Calculations on kesterite-type copper magnesium tin selenide with DFT-HSE06 yield a calculated band gap of 1.10 eV.
With r2SCANh, we obtain for Rb2ThMo3O12 (C2/c) a calculated band gap of 4.91 eV.
With HSEsol, we obtain for Cs2Te3 (Pnma) a calculated band gap of 1.43 eV.
Calculations on YAlSe3 (Pm) with DD-RSH-CAM with spin-orbit coupling yield a calculated band gap of 2.88 eV.
With DD-r2SCANH with spin-orbit coupling, we obtain for CuInW2O8 (C2/c) a calculated band gap of 1.60 eV.
Calculations on Ca4InGe4 (C2/c) with DFT-r2SCAN yield a calculated band gap of 0.00 eV.
With DFT-HSE06, we obtain for CaBi2Se4 (R-3m) a calculated band gap of 1.50 eV.
With DFT-r2SCAN, we obtain for promethium mononitride (Fm-3m) (remark: 4f levels left out) a calculated band gap of 0.15 eV.
Calculations on ordered ZnTe0.5S0.5 (R3m) with HSE06+D3 yield a calculated band gap of 1.31 eV. As measured, ZnTe0.5S0.5 (alloy) has a band gap of 2.36 eV.
Calculations on Tl2Se2S (Cmc2_1) with DFT-HSE06 yield a calculated band gap of 0.82 eV.
Calculations on Al2GeS (I-42d) with G0W0 with spin-orbit coupling yield a calculated band gap of 2.02 eV.
With DFT-HSE06, we obtain for Mg2GaSbO6 (R3) a calculated band gap of 4.55 eV.
Calculations on ordered Mg0.2Cd0.8S (I-4) with DFT-HSE06 yield a calculated band gap of 2.54 eV.
Calculations on ordered PbTe0.5Se0.5 (R-3m) with DFT-HSE06 yield a calculated band gap of 1.00 eV. In experiments on PbTe0.5Se0.5 (alloy, Fm-3m), the band gap is 0.3 eV (300 K, optical gap).
Calculations on Gd2ZrO5 (Cmcm) with DFT-HSE06 yield a calculated band gap of 5.48 eV.
Calculations on NdCu3S3 (P-31m) with DFT-HSE06 (remark: 4f levels left out) yield a calculated band gap of 2.05 eV.
Calculations on CaAl4O7 (C2/c) with DFT-r2SCAN yield a calculated band gap of 4.77 eV.
Calculations on orthorhombic ZnGeN2 (Pna21) with DFT-HSE06 yield a calculated band gap of 3.30 eV. Experiment gives it a band gap of 3.3 eV (orthorhombic, direct).
With DFT-HSE06, we obtain for ZnAlON (Pmc2_1) a calculated band gap of 2.51 eV.
With an optimally tuned hybrid with spin-orbit coupling, we obtain for Cd2Si2AsP3 (C2) a calculated band gap of 1.96 eV.
Calculations on TlIn3 (P4/mmm) with DFT-r2SCAN yield a calculated band gap of 0.00 eV. Experiment gives In0.75Tl0.25 (alloy) a band gap of 0 eV (a metal, no gap).
Calculations on HoAl3Cl12 (P3112) with DD-RSH-CAM (remark: 4f levels left out) yield a calculated band gap of 8.47 eV.
Calculations on HgAu2GeTe3Se (Cm) with DFT-HSE06 yield a calculated band gap of 0.29 eV.
Calculations on SbAs2S4 (P1) with DFT-HSE06 yield a calculated band gap of 1.68 eV.
With DFT-HSE06, we obtain for Sn8Te7Se (R3m) a calculated band gap of 0.00 eV.
With HSEsol, we obtain for magnesium ditantalate (Pnma) a calculated band gap of 5.22 eV. As measured, MgTa2O6 (P42/mnm) has an optical gap of 4.28 eV (at an unstated temperature, from the absorption edge in transmission, on a single crystal).
With DFT-HSE06, we obtain for SrAl12O19 (P63mc) a calculated band gap of 6.54 eV. As measured, SrAl12O19 (magnetoplumbite, P63/mmc) has a band gap of 7.6 eV (approximate).
Calculations on Mg5ZnO6 (C2/m) with DFT-HSE06 yield a calculated band gap of 5.50 eV.
With an optimally tuned hybrid with spin-orbit coupling, we obtain for AgAuO2 (C2/m) a calculated band gap of 2.00 eV.
With DFT-r2SCAN, we obtain for CeSc2S4 (Cmcm) a calculated band gap of 0.00 eV.
Calculations on Bi2Ge2S5 (P-3m1) with DFT-HSE06 yield a calculated band gap of 0.98 eV.
Calculations on InAsTe3 (P2_1/m) with DFT-HSE06 yield a calculated band gap of 0.00 eV.